formula; symmetry; system; method; volume per atom [Å³ per atom]; experimental value
1T-stannic sulfide; -; +2% (0001) biaxial strain; SevenNet-l3i5+D3(BJ) (machine-learned potential); 23.0; -
Zn2SSe; No. 115; +1.5% (001) biaxial strain; r2SCAN+D3(BJ); 20.9; -
tetragonal diplatinum silicide; -; -3% (001) biaxial strain; PET-MAD-S 1.6 (machine-learned potential); 15.4; unstrained Pt2Si (I4/mmm): volume 15.49 Å³/atom (diffraction)
indium monoiodide; No. 63; -; DFT (LDA); 32.8; volume 37.20 Å³/atom (diffraction)